First-principles data

Ga2SiTe [I-42d], -1% uniaxial strain along [001] / PBEsol+D3 / atomic volume 25.2 Å3/atom
ordered Na<sub>0.5</sub>Li<sub>0.5</sub>AuPbTe<sub>2</sub> [P2] / PBEsol / atomic volume 29.3 Å3/atom
Sc2NiAs [Amm2] / SCAN+rVV10 / atomic volume 17.4 Å3/atom
Ni9InSb2 [P-3m1] / MACE-MPA-0 (machine-learned potential) / atomic volume 12.9 Å3/atom
K4GaBr5 [I4], +2% biaxial strain in the (001) plane / LDA / atomic volume 32.3 Å3/atom
ordered CdAl<sub>0.75</sub>Ga<sub>0.25</sub>AsO [P1] / MACE-MPA-0 (machine-learned potential) / atomic volume 19.5 Å3/atom
dicalcium silicide (Ca<sub>2</sub>Si) [Fm-3m] / PBEsol / atomic volume 29.7 Å3/atom
Ti3Ir2NiZnAl2 [Amm2] / MS-B86bl / atomic volume 14.6 Å3/atom
Sr2MnSnO6 [I4/m], +2.4% biaxial strain in the (001) plane / r2SCAN / atomic volume 12.5 Å3/atom
alumina (Al<sub>2</sub>O<sub>3</sub>) [R3m], -1.2% biaxial strain in the (10-10) plane / PBEsol / atomic volume 9.0 Å3/atom; vs measured: unstrained Al2O3 (R-3c): volume = 8.50 Å³/atom (diffraction)
NiPdAu<sub>2</sub>Sn<sub>8</sub> [I4/mmm] / SevenNet-l3i5 (machine-learned potential) / atomic volume 24.3 Å3/atom
ordered Cs<sub>0.5</sub>Rb<sub>1.5</sub>KAs [P3m1], at 2 GPa / HISS / atomic volume 37.0 Å3/atom